Calculated properties

## MoNiW2 (P4/mmm, #123)
hybrid DFT (HSE06) results
average volume per atom: 14.3 Å3/atom

## C3GeSi4 (P-43m, #215), under 8 GPa pressure
DFT (r2SCAN) results
average volume per atom: 12.1 Å3/atom

## Mg6O8Pb (Fm-3m, #225)
PBEsol+D3(BJ) results
average volume per atom: 10.4 Å3/atom

## NiSe2 (P-3m1, #164), (0001) plane strained biaxially by +2.4%
rVV10 results
average volume per atom: 19.4 Å3/atom
measured: unstrained NiSe2 (Pa-3): volume = 17.67 Å³/atom (diffraction)

## AsIn3NP (Imm2, #44)
DFT (r2SCAN) results
average volume per atom: 22.7 Å3/atom

## BiVZr (I4/mmm, #139)
HSE12s results
average volume per atom: 21.9 Å3/atom

## ordered Hf0.5Zr0.5Cu (P4mm, #99)
MS-B86bl results
average volume per atom: 16.8 Å3/atom

## Zr2CO (P4mm)
DFT (PBEsol) results
average volume per atom: 12.2 Å3/atom

## BiP2RbZn4 (R-3m, #166)
PET-MAD-S 1.6 (machine-learned potential) results
average volume per atom: 23.4 Å3/atom

## BLiO4Si (I-4, #82)
MACE-MPA-0+D3(BJ) (machine-learned potential) results
average volume per atom: 9.5 Å3/atom
measured: volume = 9.29 Å³/atom (diffraction)

## C40 Si2V (P6222, #180), +2.4% strain applied along the [11-20] axis
OFR2 results
average volume per atom: 12.7 Å3/atom
measured: unstrained Si2V (P6422): volume = 12.82 Å³/atom (diffraction)

## Ag2NiSnTe4 (I-42m, #121)
SevenNet-l3i5 (machine-learned potential) results
average volume per atom: 30.6 Å3/atom

## CdPPt5 (P4/mmm, #123)
HSE12 results
average volume per atom: 15.5 Å3/atom

## BeCuGaTe3 (Cm, #8)
DFT (PBEsol) results
average volume per atom: 25.1 Å3/atom

## GeO8Si2Ti (Immm, #71), (001) plane strained biaxially by +0.8%
MACE-MPA-0 (machine-learned potential) results
average volume per atom: 9.2 Å3/atom

## CuIn3Sb2Te2 (P-4m2)
DFT (PBEsol) results
average volume per atom: 32.1 Å3/atom

## CuInMg (I4mm, #107)
DFT (PBEsol) results
average volume per atom: 17.8 Å3/atom

## ordered Ta0.5Nb0.5S (P-31m, #162)
DFT-LDA results
average volume per atom: 14.7 Å3/atom

## FeNiRh (I4mm, #107)
SevenNet-l3i5 (machine-learned potential) results
remark: doubtful: it relaxed to a cell whose proportions differ from the given one's by over 8%
average volume per atom: 12.2 Å3/atom

## ordered PtS0.25Se1.75 (P3m1, #156)
r²SCAN+D3(BJ) results
average volume per atom: 20.7 Å3/atom

## C2GeTi3 MAX phase, (0001) plane strained biaxially by +1.6%
DFT (r2SCAN) results
average volume per atom: 12.6 Å3/atom

## Cs3PS3 (R3m, #160)
r²SCAN+D4 results
average volume per atom: 33.6 Å3/atom

## LaYNi2 (Pm)
HSEsol results
average volume per atom: 20.5 Å3/atom

## BrS (Aea2, #41), under 2 GPa pressure
DFT-LDA results
remark: doubtful: it relaxed to a cell whose proportions differ from the given one's by over 8%
average volume per atom: 22.3 Å3/atom
measured: BrS (Aea2) at ambient pressure: volume = 30.02 Å³/atom (diffraction)

## CdPb3S3Se (R3m)
SevenNet-0 (machine-learned potential) results
average volume per atom: 33.7 Å3/atom

## GeSi5 (I-4m2, #119), under 2 GPa pressure
PET-OMat-S (machine-learned potential) results
average volume per atom: 20.4 Å3/atom

## Cu3PS4 (Pmn21, #31), (001) plane strained biaxially by -0.8%
PET-MAD-S 1.6 (machine-learned potential) results
average volume per atom: 17.0 Å3/atom
measured: unstrained Cu3PS4 (Pmn21): volume = 17.52 Å³/atom (diffraction)

## Cs3La3S3SeTe2 (Cm, #8)
BEEF-vdW results
average volume per atom: 37.7 Å3/atom

## NbW (P21/m, #11)
HSEsol results
average volume per atom: 16.3 Å3/atom

## In5NP3As (Imm2), -1% uniaxial strain along [100]
SevenNet-l3i5 (machine-learned potential) results
average volume per atom: 24.3 Å3/atom

## C3S2 (Cmce, #64), under 0.5 GPa pressure
optPBE-vdW results
average volume per atom: 20.9 Å3/atom

## Al6As5P (C222, #21)
OFR2 results
average volume per atom: 22.3 Å3/atom